Cd2TeSe (Cm); r²SCAN; volumetric mass density 5.596 g/cc; nearest-neighbor distance averaged over all atoms 2.711 angstrom; cell length a 16.60 angstrom; unit-cell parameter b 4.498 angstrom; lattice parameter c 7.753 angstrom; conventional unit-cell parameter β 117.8 degrees
Ge2 Si3 Sn1(11-20) slab (P3m1), 8.1 Å film, hydrogen-capped; RPBE; calculated direct band gap 1.308 eV
ordered In0.5Ga0.5Se, lead replacing indium in a sheet, 1 in 8; r2SCAN+rVV10 (remark: doubtful); valence band maximum below the vacuum level 5.0 eV
ordered Cd0.75Zn0.25Te (P-43m); HSE06@PBE; calculated E_g 1.4 eV
Cd2AsI (P3m1), sheet, 2 layers; PET-OMAD-S+D3(BJ) (machine-learned potential); cleavage energy 0.4 J/m²
hafnium zirconium tantalum selenide (Hf2ZrTaSe8) (C2/m); rev-vdW-DF2; average DOS within approximately ±0.4 eV of the Fermi level 0.274 states/eV per atom
ordered W0.25Mo0.75 (C2/m); MACE-MPA-0 (machine-learned potential); bulk modulus 325 GPa
chalcopyrite magnesium silicon nitride (I-42d); SCAN (remark: doubtful: it includes the strain energy of another functional's geometry); E_form -1.4 eV/atom
Fe3Ni2 (C2/m); SevenNet-0 (machine-learned potential); bulk modulus 134 GPa; vs observed: Fe0.60Ni0.40 (alloy, Fm-3m): bulk modulus 129 GPa (paramagnetic-state modulus)
TaNbO5 (P21/m), (010) surface, 5.7 Å film; GGA-PBEsol; nearest-neighbor distance averaged over all atoms 1.874 angstrom; distance between the top and bottom atomic planes of the slab 5.169 angstrom; shortest interatomic distance d_min 1.808 angstrom
Al1 As2 Ga2 P1(0 1 0) slab (Imm2), 17.8 Å film; DFT-LDA; calculated direct band gap 1.403 eV
aluminium nitride, thin (110)-oriented layer, about 11 Å thick, with B for the outermost Al; PW91; valence band maximum below the vacuum level 6.5 eV
CoFe intermetallic, thin (110)-oriented layer, about 10 Å thick, with Ag for the outermost Fe; r²SCAN; average DOS within approximately ±0.2 eV of the Fermi level 0.544 states/eV per atom; spin polarisation in the vicinity of the Fermi level -42.48 %; largest on-site spin moment 3.032 Bohr magnetons
Br2 Cr1 Ga1 S2 (Pmm2), isolated sheet, 2 layers; GGA-PBE (remark: doubtful); valence band maximum below the vacuum level 6.1 eV
GaAlO3 (R32), neutral Ga vacancy, 40-atom cell; DFT-LDA; calculated max. energy gap near E_F 3.418 eV; calculated electronic gap between occupied and empty levels 0.000 eV; vs observed: GaAlO3 (alloy, R-3c): band gap 6.45 eV (film, XPS energy-loss onset)
lanthanum lutetium oxide (La3LuO6) (R-3); revPBE (remark: doubtful: it includes the strain energy of another functional's geometry); E_form -3.4 eV/atom